Compound & Space group & System & Functional & Remark & Result & observed \\
\hline
orthorhombic SiO$_2$ & Pna2$_1$ & under uniaxial strain of +1.6% in the [001] direction & non-SCC DFTB (tight binding) & without LO-TO splitting & highest zone-center phonon 1182 cm-1 & unstrained SiO2 (rutile (stishovite), P42/mnm): highest zone-centre phonon = 967 cm⁻¹ (Raman scattering) \\
AlBP2 & R3m & - & DFT-LDA & - & elastic Debye temperature 696.1 K & - \\
orthorhombic Au$_2$GeS$_3$ & Imm2 & - & SCAN & - & density of states within about 0.2 eV of the Fermi level 0.155 states/eV per atom; energy relative to the Cc structure 46.52 meV/atom & - \\
trigonal ZnPbSe$_2$ & P3m1 & - & DFT-LDA & - & calculated smallest direct gap 1.197 eV & - \\
cubic Ni$_5$Ti & F$\bar{4}$3m & - & DFT-LDA & - & Poisson's ratio (Hill average) 0.294; longitudinal speed of sound in a polycrystal 6.707 km/s; transverse speed of sound in a polycrystal 3.622 km/s; elastic Debye temperature 542.0 K & - \\
K3NaW2O6 & P-3 & - & MS2 & - & formation energy -1.8 eV/atom & - \\
6H-SiC & P6$_3$mc & input structure in space group P63mc & DFT (PBE) & - & calculated smallest direct gap 3.138 eV & SiC (cubic, F-43m): smallest direct gap = 6.0 eV (300 K) \\
orthorhombic ordered Sn$_{0.5}$Ge$_{0.5}$N & Ima2 & - & DFT-LDA & - & hole mass (harmonic mean over directions) 0.622 m_e & - \\
trigonal ordered NbS$_{1.5}$Se$_{0.5}$ & P3m1 & pressurized to 1.5 GPa & r2SCAN+D3(BJ) & - & lattice constant a 3.346 Å; lattice constant c 12.10 Å; density 5.112 g/cm³; mean distance to the nearest neighbour 2.483 Å; mean distance from the Nb site to its 6 nearest neighbours 2.495 Å & - \\
delafossite CuScO2 & R-3m & - & DFT (PBEsol) & - & calculated band gap 2.2 eV & optical gap = 3.88 eV (3-layer polytype, powder, UV-vis absorption spectra) \\
Ga8Se5S3 & P3m1 & +1% biaxial strain in the (0001) plane, other dimensions held & HSE06@PBE & - & calculated band gap 1.7 eV & - \\
orthorhombic ordered Ge$_{0.75}$Si$_{0.25}$O$_2$ & Cmmm & biaxial ε$_∥$ = +1%, (001) plane & DFT (PBEsol) & - & energy relative to the unstrained cell 2.018 meV/atom; mean in-plane stress, positive in tension 3.771 GPa & - \\